Calculated properties

Compound  Space group  Case  Theory  Remark  Mean atomic volume [Å³ per atom]  experimental value
diamond cubic silicon  Fd-3m  -  PBE  -  20.4  volume 20.02 Å³/atom (300 K, diffraction)
tetragonal Fe6NiPt  P4/mmm  1:1 superlattice  PET-OMat-S (machine-learned potential)  doubtful: it relaxed to a cell whose proportions differ from the given one's by over 8%  12.3  -
3R-MoSSe  R3m  -  LDA  -  18.2  -
orthorhombic NbWMo6  Pmmm  2:2 superlattice  optB88-vdW  -  16.2  -
cubic lanthanum gallate  Pm-3m  -  PBEsol  -  11.6  LaGaO3 (Pnma): volume 11.78 Å³/atom (diffraction)
trigonal HfTiNbN3  P3m1  -  AM05  -  10.5  -
tetragonal AlAg  P4/mmm  1:1 superlattice  WC  -  16.3  AlAg (R-3m): volume 17.18 Å³/atom (diffraction)
orthorhombic silicon diselenide  Ibam  -  PBE+D3(BJ)  -  27.0  volume 28.28 Å³/atom (diffraction)
monoclinic ordered Al0.5Ga0.5B2N3  Pm  2:2 superlattice  PBEsol  -  7.5  -
hexagonal ordered Ba0.5Sr0.5PtAs  P-6m2  2:2 superlattice  LDA  -  23.7  -
hexagonal molybdenum mononitride  P63/mmc  -  LDA  -  9.7  MoN (P63mc): volume 10.01 Å³/atom (diffraction)
tetragonal CoCu  P4/mmm  1:1 superlattice  PBE  -  11.5  -
2H-copper gallium oxide  P63/mmc  -  MACE-MPA-0 (machine-learned potential)  -  11.5  CuGaO2 (R-3m): volume 11.32 Å³/atom (diffraction)
tetragonal ordered Cd0.5Mg0.25Zn0.25Te  I-4  1:1 superlattice  PBEsol  -  32.3  -
orthorhombic ordered Si0.5Ge0.5  Pmma  2:2 superlattice  LAK  -  22.1  -
4H-Ag  P63/mmc  -  PBEsol  -  16.7  volume 18.04 Å³/atom (diffraction)
CsSnI2Br perovskite  P4/mmm  -  PBEsol  -  44.0  -
orthorhombic InGaAl4P2As4  Pmm2  1:1 superlattice  PBE  -  23.5  -
rhombohedral ordered Al0.5Ga0.5Sb0.25As0.75  R3m  -  PBE  -  25.3  -
rhombohedral ordered LiTa0.5Nb0.5O3  R3  -  PBE  -  10.8  -
tetragonal ordered Sc0.5Al0.25Ga0.25N  P4/mmm  3:3 superlattice  PBE  -  10.5  -
hexagonal YAgSn  P63mc  -  PET-MAD-S 1.6 (machine-learned potential)  -  23.7  -
ZnCdHg2S2Te2  P3m1  2 + 2 superlattice  PET-OMat-S (machine-learned potential)  -  29.8  -
monoclinic ordered Cd0.5Hg0.5S0.5Te0.25Se0.25  Pm  2:2 superlattice  Stillinger-Weber (force field)  -  27.7  -